formula	space group	case	measured	theory	remark	result
tetragonal Ca2LaSc	P4mm	-	-	r²SCAN	-	theoretical density 2.985 g cm⁻³; average nearest-neighbor distance 3.536 Å; cell parameter a 3.857 Å; lattice parameter c 9.871 Å; average Sc-site bond length (12 nearest neighbors) 3.587 Å
rhombohedral Li2MgZnH6	R3	-	-	PBEsol+D3	-	cell volume per atom 8.5 Å3/atom
triclinic CaZrPbO5	P-1	-	-	GGA-PBEsol	-	E_f -2.39 eV atom⁻¹
Rb2MnBr4	I4/mmm	-	-	HSE	not the ground state	max. atomic spin moment ms 4.678 μ_B
rhombohedral La3Au3SbP2H3	R3	-	-	GGA-PBEsol	-	highest Gamma-point phonon wavenumber of the calculated cell 1192 cm⁻¹
orthorhombic CdLaY	Cmcm	-	-	HSE03+SOC	-	density of states N(E) averaged over approximately EF ± 0.2 eV 0.760 states/eV per atom
tetragonal NbAu3	P4/nmm	-	-	GGA-PBEsol	-	minimum optical phonon frequency ω_min at the Γ point (imaginary modes negative) 15.19 cm⁻¹
cubic CaRhCu4	F-43m	on the lattice of CaAgCu4	-	HSE	-	calculated band-gap energy 0.00 eV
monoclinic Mg2Ge4S3Se3	Cm	-	-	r²SCAN	-	average electron effective mass 0.24 m_e
tetragonal K2RbPS4	I-42m	-	-	HSE	-	calculated band-gap energy 3.83 eV
orthorhombic AuNiAgIn	F222	-	-	RPA@r²SCAN	doubtful: it includes the strain energy of another functional's geometry	E_mix (ref. AuAg2In and AuNi2In, both I-4m2) 54.12 meV atom⁻¹
trigonal RbLiZrF6	P312	-	-	B3PW91	-	calculated min. direct gap 9.576 eV
hexagonal BP	P63/mmc	-	BP (sphalerite): band gap = 2.1 eV (298 K, approximate)	HSE	-	calculated band-gap energy 0.00 eV
rhombohedral TlInBr3	R3	-	-	r²SCAN	-	elastic modulus C33 13.18 GPa; elastic modulus C44 7.13 GPa; highest Gamma-point phonon wavenumber of the calculated cell 156.7 cm⁻¹; Poisson's ratio (Voigt–Reuss–Hill average) 0.385; longitudinal wave velocity of the polycrystalline aggregate 1.998 km/s; transverse elastic wave velocity in the polycrystal 0.863 km/s
SrCaLa2Au	P4/mmm	on the lattice of SrCaLa2Rh	-	GGA-PBEsol	-	calculated band-gap energy 0.00 eV
hexagonal MgHg2Se3	P63mc	on the lattice of MgCd2Se3	-	HSE	-	calculated band-gap energy 0.71 eV
hexagonal Pd2Ge	P-62m	-3% biaxial strain in the (0001) plane	-	r²SCAN	-	calculated band-gap energy 0.00 eV
rhombohedral W4Ti3	R3m	-	-	MACE-MPA-0 (machine-learned potential)	-	minimum optical phonon frequency ω_min at the Γ point (imaginary modes negative) 109.1 cm⁻¹
monoclinic La3NOS2	C2/m	+1.5% shear strain between [100] and [010]	-	r²SCAN	-	ε(0) 17.8
tetragonal ScCu5S	P4/mmm	on the lattice of ScPd5S	-	HSE	-	density of states N(E) averaged over approximately EF ± 0.2 eV 0.444 states/eV per atom
tetragonal Mg4La	I4/m	-	-	PET-MAD-S 1.6 (machine-learned potential)	-	elastic modulus C44 20.66 GPa; Poisson's ratio (Voigt–Reuss–Hill average) 0.256; longitudinal wave velocity of the polycrystalline aggregate 4.548 km/s; transverse elastic wave velocity in the polycrystal 2.605 km/s; Debye temperature from elastic wave velocities 290.2 K
beta-Bi2Ti4O11	-	-2% biaxial strain in the (001) plane	unstrained Bi2Ti4O11 (C2/m): volume = 12.24 Å³/atom (diffraction)	PET-OMat-S (machine-learned potential)	-	cell volume per atom 12.3 Å3/atom
SrBe2PAs	I4mm	-	-	PBEsol+D3(BJ)	-	cell volume per atom 16.5 Å3/atom
trigonal InAl3SbAs3	P3m1	on the lattice of GaAl3SbAs3	-	GGA-PBEsol	-	minimum optical phonon frequency ω_min at the Γ point (imaginary modes negative) 34.93 cm⁻¹
monoclinic Mg3ZnSi2O8	Cm	-	-	r²SCAN+D4	doubtful: the cell and its end members may not have kept one structure	E_mix (ref. Mg2SiO4 and Zn2SiO4, both Cmc21) 0.672 meV atom⁻¹
orthorhombic La4Pd2Zn3Ag3	Fmm2	-	-	r²SCAN	without LO-TO splitting	maximum zone-center phonon frequency (no LO-TO splitting) 179 cm⁻¹
tetragonal LiNaMoSe4	I-4	-	-	r²SCAN	-	directionally averaged hole effective mass (harmonic mean) 1.502 m_e
CsLaS2	R3m	-	-	HSE	-	calculated band-gap energy 3.52 eV
orthorhombic In3Al2P4Sb	Imm2	+1.6% uniaxial strain along [100]	-	HSE	-	cell parameter a 4.192 Å; lattice parameter b 4.150 Å; lattice parameter c 29.07 Å; theoretical density 4.229 g cm⁻³; average nearest-neighbor distance 2.498 Å; minimum first-shell coordination distance d_min of In 2.552 Å
monoclinic CsKO2Cl	Cm	-	-	GGA-PBEsol	-	bulk elastic modulus 18 GPa
orthorhombic La3As2O	Immm	-	-	r²SCAN	-	density of states N(E) averaged over approximately EF ± 0.2 eV 0.302 states/eV per atom
Pb2MgSSe2	Imm2	-0.75% uniaxial strain along [100]	-	r²SCAN	-	longest center-to-vertex distance in the S coordination polyhedron 3.100 Å; ⟨ε⊥⟩ 0.207 %